PET-OMat-S (machine-learned potential) run on half-Heusler YNiBi finished: Tr(κ_L)/3 at 300 K = 6.820 W m⁻¹ K⁻¹, mean κ_lat of the monoisotopic crystal at T = 300 K = 6.882 W m⁻¹ K⁻¹
PET-OMAD-S (machine-learned potential) run on Sr4SeS3 (Pm-3m, no. 221) finished: polycrystalline shear wave velocity = 2.780 km s⁻¹, Debye temperature derived from elastic moduli = 304.3 K
PBE+D3(BJ) run on orthorhombic silicon disulfide, +2.4% equibiaxial strain in (100) finished: maximum distance from S to its first-shell neighbors = 2.151 Å, ε_⊥ (normal to the (100) plane) = -1.569 %
PBEsol run on zincblende indium antimonide (remark: doubtful) finished: ρ = 5.665 g/cm3 [measured: density = 5.78 g/cm³ (cubic)]
PET-OMAD-S (machine-learned potential) run on CaGaGeH (P3m1, no. 156) finished: Hill shear modulus = 33.39 GPa, E_Hill = 83.06 GPa, C11 = 130.9 GPa, C12 = 46.55 GPa, C13 = 27.08 GPa, C33 = 62.83 GPa
PBEsol run on antifluorite rubidium sulfide (Fm-3m, no. 225), +0.8% equibiaxial strain in (001) finished: atomic volume = 37.6 Å³/atom [measured: unstrained Rb2S (Fm-3m): volume = 37.31 Å³/atom (diffraction)]
PBE0 run on GaAl2P2As (P3m1, no. 156), +3% equibiaxial strain in (0001) finished: computed band gap E_g = 2.48 eV
PBE run on titanium diboride (TiB2) (P6/mmm, no. 191), same cell size and shape as MgB2 finished: computed band gap E_g = 0.00 eV [measured: unstrained TiB2 (P6/mmm): band gap = 0 eV (a metal, no gap)]
PBEsol run on LiScAl6 (Fm-3m, no. 225) finished: bulk elastic modulus = 80 GPa
PBEsol run on wurtzite ZnO (P63mc), +1.2% biaxial strain in the (0001) plane finished: lattice parameter a = 3.270 Å, cell parameter along the c axis = 5.150 Å, ρ = 5.667 g/cm3, average nearest-neighbor distance ⟨d_NN⟩ = 1.978 Å, shortest center-to-vertex distance in the O coordination polyhedron = 1.978 Å, maximum distance from O to its first-shell neighbors = 1.985 Å [measured: unstrained ZnO (P63mc): density = 5.61 g/cm³ (bulk); unstrained ZnO (wurtzite, P63mc): a = 3.25 Å (bulk)]
PBE run on NiAs-type rhodium monotelluride finished: ΔH_f = -0.25 eV atom⁻¹
rSCAN run on cubic magnesium silicide, uniaxially strained by +1.2% along [111] finished: energy difference ΔE with respect to the unstrained lattice = 1.091 meV per atom, σ (uniaxial, tension positive) = 1.371 GPa
PBE run on face-centered cubic palladium, at 20 GPa finished: N(E) within ~0.2 eV of E_F = 2.040 states/eV per atom, mean Fermi velocity ⟨v_F⟩ = 3.061 10⁵ m/s, Drude plasma energy ħω_p averaged over directions = 7.697 eV, bulk resistivity × MFP, directional mean = 4.021 10⁻¹⁶ Ω m² [measured: Pd (Fm-3m) at ambient pressure: plasma energy = 5.46 eV (Drude fit by eye to infrared optical constants)]
PBEsol run on hexagonal diamond silicon (P63/mmc, no. 194), at 2 GPa finished: atomic volume = 19.6 Å³/atom [measured: Si (Fd-3m) at ambient pressure: volume = 20.02 Å³/atom (diffraction)]
PBEsol run on pyrite-type ruthenium disulfide (Pa-3, no. 205) finished: computed E_g^dir = 0.760 eV [measured: smallest direct gap = 1.85 eV]
rSCAN run on cristobalite-like GeSe2 (I-42d) finished: directionally averaged hole effective mass (harmonic mean) = 0.480 m_e
LDA run on B1 strontium oxide, +0.75% equibiaxial strain in (001) finished: directionally averaged hole effective mass (harmonic mean) = 0.788 m_e, energy difference ΔE with respect to the unstrained lattice = 1.193 meV per atom, average of the two in-plane principal stresses (tension taken as positive) = 1.695 GPa
r2SCAN run on 2H-aluminum nitride, -2.25% equibiaxial strain in (0001) finished: directionally averaged hole effective mass (harmonic mean) = 0.869 m_e
PBEsol run on Sc2InN3 (P-3m1, no. 164) finished: Debye temperature derived from elastic moduli = 671.3 K
r2SCAN run on GaAl2As2Sb (I-4m2, no. 119) finished: directionally averaged hole effective mass (harmonic mean) = 0.193 m_e
PBEsol run on rocksalt tin arsenide, at 3 GPa (remark: without LO-TO splitting) finished: highest phonon wavenumber at q = 0 (without LO–TO splitting) = 114 cm^-1
PBEsol run on alpha-lithium oxide, +1% equibiaxial strain in (001) (remark: doubtful) finished: Tr(κ_L)/3 at 300 K = 16.77 W m⁻¹ K⁻¹, κ_L perpendicular to c at 300 K = 16.91 W m⁻¹ K⁻¹, κ_L along the c axis at 300 K = 16.50 W m⁻¹ K⁻¹, mean κ_lat of the monoisotopic crystal at T = 300 K = 17.20 W m⁻¹ K⁻¹
PET-OMAD-S (machine-learned potential) run on strontium disilicide (SrSi2) (R-3m, no. 166) finished: C44 = 40.76 GPa, isotropic Poisson ratio (VRH) = 0.214, longitudinal wave velocity of the polycrystalline aggregate = 5.737 km s⁻¹, polycrystalline shear wave velocity = 3.462 km s⁻¹, Debye temperature derived from elastic moduli = 394.0 K [measured: SrSi2 (P4332): Debye temperature = 380 K (polycrystal, from elastic constants, quoted from Hashimoto et al.)]
PET-MAD-S 1.6 (machine-learned potential) run on WIr2Ti (P4/mmm) finished: Hill shear modulus = 92.56 GPa, E_Hill = 245.4 GPa, C11 = 414.6 GPa, C12 = 138.7 GPa, C13 = 145.4 GPa, C33 = 421.7 GPa
r2SCAN run on TaGeSi (P4/nmm, no. 129), same cell size and shape as WGeSi finished: N(E) within ~0.2 eV of E_F = 0.243 states/eV per atom, Drude plasma energy ħω_p averaged over directions = 5.981 eV, bare in-plane plasma frequency ω_p,ab = 6.362 eV, bare c-axis plasma frequency ω_p,c = 5.134 eV, bulk resistivity × MFP, directional mean = 12.73 10⁻¹⁶ Ω m², basal-plane ρλ = 11.56 10⁻¹⁶ Ω m²
LDA run on Zr2HfCN2 (I4/mmm) finished: N(E) within ~0.2 eV of E_F = 0.252 states/eV per atom
CHGNet 0.3.0 (machine-learned potential) run on epsilon-TiH2 (I4/mmm) (remark: doubtful: it relaxed to a cell whose proportions differ from the given one's by over 8%) finished: atomic volume = 7.2 Å³/atom [measured: volume = 7.25 Å³/atom (diffraction)]
LDA run on KO3Br (R3m) finished: atomic volume = 15.2 Å³/atom [measured: volume = 16.95 Å³/atom (diffraction)]
PBE+D3 run on B3 aluminum arsenide, uniaxially strained by +1% along [001] (remark: doubtful) finished: effective mass of electrons = 0.32 m_e [measured: unstrained AlAs (F-43m): electron mass = 0.71 m_e (density-of-states, X minimum)]
PBEsol run on Ga2AlP3 (I-4m2, no. 119) (remark: without LO-TO splitting) finished: highest phonon wavenumber at q = 0 (without LO–TO splitting) = 444 cm^-1
r2SCAN run on TiMo3 (P4/mmm, no. 123) (remark: without LO-TO splitting) finished: highest phonon wavenumber at q = 0 (without LO–TO splitting) = 302 cm^-1
LDA run on O3-NaScO2 finished: atomic volume = 11.1 Å³/atom [measured: volume = 11.77 Å³/atom (diffraction)]